Simulation summary

4H-Au (P63/mmc); MACE-MPA-0 (machine-learned potential); average volume per atom 18.1 A^3/atom [experiment: Au (Fm-3m): volume = 16.96 Å³/atom (diffraction)]
CaCo2P2 (I4/mmm); LDA; average volume per atom 13.3 A^3/atom